- palmierite-type Sr3(PO4)2: r²SCAN+rVV10 low-frequency dielectric constant 14.7
- rhombohedral ScRh3H2 (scandium rhodium hydride) in R3m: GGA-PBEsol ω_log 20.2 meV, twice the first moment of the Eliashberg function α²F(ω) 542 meV²
- beta-CuI in P-3m1: HSE06+D3 volume 25.3 Å3/atom [measured: CuI (F-43m): volume = 29.08 Å³/atom (diffraction)]
- t-BaSnF4: r²SCAN with independent particles and HSE06's gap, at long wavelengths long-wavelength birefringence in the independent-particle approximation 0.064, static refractive index in the independent-particle approximation 1.74